DFT results

Within WC, cadmium monosulfide (CdS) (No. 136) is found to have a theoretical smallest direct gap of 1.130 eV. In experiments on CdS (wurtzite, P63mc), the band gap is 2.5 eV.

ZnBaOSe (No. 186) was studied in evGW0@r2SCAN, where its theoretical smallest direct gap equals 3.608 eV.

Within HSE06, zinc monoxide (ZnO) (No. 216) ((110) in-plane biaxial strain of -1.6%) is found to have a theoretical smallest direct gap of 2.226 eV. Experimentally, unstrained ZnO (zinc blende, F-43m) has a band gap of 3.27 eV.

PtK2S2 (No. 71) was studied in HSE06, where its theoretical smallest direct gap equals 3.080 eV.

Within HSE06, ZnCu2GeTe4 (No. 121) (under uniaxial strain of -1.5% in the [110] direction) is found to have a theoretical smallest direct gap of 0.547 eV, an energy relative to the unstrained cell of 1.453 meV/atom and a uniaxial stress, positive in tension of -1.090 GPa.

Within PBEsol, Sn2PbTe3 (No. 164) (remark: doubtful: the gap is so narrow that the bands may be crossed or inverted) is found to have a theoretical smallest direct gap of 0.104 eV.

Within WC, ZrTi2Ni3Si3 (P3m1) (+1.5% biaxial strain in the (0001) plane) is found to have a theoretical smallest direct gap of 0.990 eV.

Within HSE06+D3(BJ), GeBiSe3 (R-3) is found to have a theoretical smallest direct gap of 0.693 eV and a hole mass (harmonic mean over directions) of 0.264 m_e.

GaIn2P3 (No. 119) (8 GPa) was studied in PBEsol, where its theoretical smallest direct gap equals 1.194 eV.

Within HSE06, CuBaF3 (Pm-3m) is found to have a theoretical smallest direct gap of 3.073 eV.

Within evGW0@r2SCAN, Cu2CdSiS2Se2 (Fmm2) (at 0.5 GPa) is found to have a theoretical smallest direct gap of 1.436 eV.

Within HSE06, SnCdCu2SSe3 (No. 8) is found to have a theoretical smallest direct gap of 0.819 eV.

Within TASK, calcium wolframate (CaWO4) (No. 13) (+1.6% biaxial strain in (100), no Poisson relaxation) is found to have a theoretical smallest direct gap of 4.390 eV.

ordered Ga0.25Al0.75N (No. 38) (under uniaxial strain of -1% in the [100] direction) was studied in r²SCAN, where its theoretical smallest direct gap equals 3.801 eV. As measured, Ga0.25Al0.75N (alloy, wurtzite, P63mc) has a band gap of 5.25 eV (film, 300 K, deep-UV photoluminescence).

ZnNaRbS2 (No. 15) (strained +1.8% in shear between [010] and [100]) was studied in HSE06, where its theoretical smallest direct gap equals 3.445 eV.

Within HSE06, BeZnHgTe3 (Cc) is found to have a theoretical smallest direct gap of 1.909 eV.

ordered In0.25Ga0.75P0.75As0.25 (No. 160) ((0001) in-plane biaxial strain of -1.5%) was studied in HSE06, where its theoretical smallest direct gap equals 1.191 eV, its energy relative to the unstrained cell equals 5.553 meV/atom and its mean in-plane stress, positive in tension equals -2.723 GPa.

Within HISS, TaRb3Se2Po2 (No. 42) is found to have a theoretical smallest direct gap of 2.350 eV.

BSi2P (No. 122) (fixed BSi2As cell) was studied in HSE06, where its theoretical smallest direct gap equals 1.087 eV.

magnesium hafnate (MgHfO3) (No. 12) was studied in HSE06, where its theoretical smallest direct gap equals 4.855 eV.

AlBP2 (No. 115) (under uniaxial strain of -1% in the [110] direction) was studied in r2SCAN+D3(BJ), where its theoretical smallest direct gap equals 0.987 eV.

zincblende cadmium(II) telluride (No. 216) (strained +4.5% in shear between [001] and [110]) was studied in r2SCAN+SOC, where its theoretical smallest direct gap equals 0.803 eV. As measured, unstrained CdTe (zincblende, F-43m) has a band gap of 1.56 eV (300 K).

Ti2Mg2SrO7 (No. 44) (4 GPa) was studied in r2SCAN+rVV10, where its theoretical smallest direct gap equals 3.242 eV.

Within r²SCAN, CaTiV2O8 (I-4m2) is found to have a theoretical smallest direct gap of 2.019 eV.